NiAs-type NiTe (space group P6₃/mmc), ε_biax = +1% in the (0001) plane by MACE-MPA-0 (machine-learned potential) -> lowest zone-center optical phonon frequency (negative if imaginary) 76.64 cm⁻¹
Li₆CS (space group P6̄m2), +3% equibiaxial strain in (0001), other strain components zero by PBEsol -> DOS near E_F (about ±0.2 eV) 0.101 states/eV per atom, energy relative to the unstrained structure 7.271 meV per atom, mean biaxial stress (tension positive) 3.128 GPa
rhombohedral Al₄C₃, ε_biax = +3% in the (0001) plane by PBEsol -> lowest zone-center optical phonon frequency (negative if imaginary) 169.7 cm⁻¹, mean electronic dielectric constant ε_∞ 8.388, direction-averaged n(0) 2.896; vs observed: unstrained Al4C3 (hexagonal, R-3m): refractive index 2.7 (at 589 nm)
InBi₂SbTe₆ (space group R3m), ε_biax = -2.4% in the (0001) plane by PBE+D3(BJ) -> atomic volume 31.5 Å^3/atom
Mn₄HfSc (space group F4̄3m) by PET-OMat-S (machine-learned potential) -> atomic volume 14.0 Å^3/atom
B2 RuTi by PBE -> atomic volume 14.6 Å^3/atom; vs observed: volume 14.42 Å³/atom (diffraction)
Zr₃Ge₃N₈ (space group R3) by SevenNet-0 (machine-learned potential) -> formation enthalpy -0.62 eV per atom
CuGaF4 (space group R-3m) by SevenNet-l3i5 (machine-learned potential) -> formation enthalpy -1.89 eV per atom